Computed values

1. Co3Si (space group P63/mmc): LDA shear elastic modulus 120 GPa, elastic modulus (E) 317 GPa
2. Ba$_{2}$YCu$_{2}$CoO$_{7}$ (space group Pmmm, orthorhombic): r2SCAN shear elastic modulus 61 GPa, elastic modulus (E) 157 GPa
3. hexagonal Fe4DyB (space group P6/mmm): r2SCAN shear elastic modulus 90 GPa, elastic modulus (E) 225 GPa
4. intermetallic BaPd$_{3}$Sn$_{2}$ (space group P6mm, hexagonal): r2SCAN shear elastic modulus 27 GPa, elastic modulus (E) 73 GPa
5. orthorhombic silver sulfate (space group Fddd, orthorhombic): r2SCAN shear elastic modulus 11 GPa, elastic modulus (E) 31 GPa
6. neodymium metaborate (space group C2/c, monoclinic): r2SCAN shear elastic modulus 59 GPa, elastic modulus (E) 154 GPa
7. Sc$_{5}$AsSe$_{5}$ (space group C2/m, monoclinic): r2SCAN shear elastic modulus 51 GPa, elastic modulus (E) 124 GPa
8. HfTe5 (space group Cmcm): r2SCAN+rVV10 shear elastic modulus 13 GPa, elastic modulus (E) 33 GPa
9. intermetallic Ba$_{2}$Rh$_{2}$Sn (space group C2/c, monoclinic): r2SCAN+rVV10 shear elastic modulus 20 GPa, elastic modulus (E) 55 GPa
10. barium gallate (space group P6$_{3}$, hexagonal): r2SCAN shear elastic modulus 36 GPa, elastic modulus (E) 94 GPa
11. NbMn2Ni9 (space group P4/mmm): r2SCAN shear elastic modulus 100 GPa, elastic modulus (E) 256 GPa
12. MoTeS (space group P-3m1, trigonal): r2SCAN+rVV10 shear elastic modulus 22 GPa, elastic modulus (E) 56 GPa
13. zinc indium tin phosphide (ZnIn$_{2}$SnP$_{4}$) (space group I-4, tetragonal): r2SCAN+rVV10 shear elastic modulus 38 GPa, elastic modulus (E) 98 GPa
14. scandium oxide (space group R-3c, rhombohedral): r2SCAN shear elastic modulus 89 GPa, elastic modulus (E) 231 GPa; vs measured: Sc2O3 (Ia-3): shear modulus = 90.5 GPa (on a polycrystal), Young's modulus = 241.24 GPa (ceramic, transparent, low porosity)
15. CuIn$_{2}$AsTe$_{2}$ (space group I-4m2, tetragonal): r2SCAN shear elastic modulus 24 GPa, elastic modulus (E) 62 GPa
16. Pr3Rh7Pd2 (space group R-3m): r2SCAN shear elastic modulus 56 GPa, elastic modulus (E) 150 GPa
17. orthorhombic LuGaO$_{3}$: r2SCAN shear elastic modulus 96 GPa, elastic modulus (E) 250 GPa
18. Ti2Ge (space group P63/mmc): r2SCAN+rVV10 shear elastic modulus 86 GPa, elastic modulus (E) 214 GPa
19. scheelite-type rubidium pertechnetate: r2SCAN shear elastic modulus 10 GPa, elastic modulus (E) 26 GPa
20. CeNi(BO3)2 (space group R-3): r2SCAN+U shear elastic modulus 53 GPa, elastic modulus (E) 143 GPa
21. ordered Sn$_{0.5}$Ge$_{0.5}$Se (space group Pmc2$_{1}$, orthorhombic): r2SCAN+rVV10 shear elastic modulus 21 GPa, elastic modulus (E) 50 GPa
22. MnGaO$_{3}$F (space group Imma, orthorhombic): r2SCAN+U+rVV10 shear elastic modulus 100 GPa, elastic modulus (E) 260 GPa
23. chromium manganese boride (CrMnB$_{3}$) (space group Cmcm, orthorhombic): r2SCAN shear elastic modulus 178 GPa, elastic modulus (E) 407 GPa
24. Sc3PbS (space group Cmcm): r2SCAN shear elastic modulus 40 GPa, elastic modulus (E) 102 GPa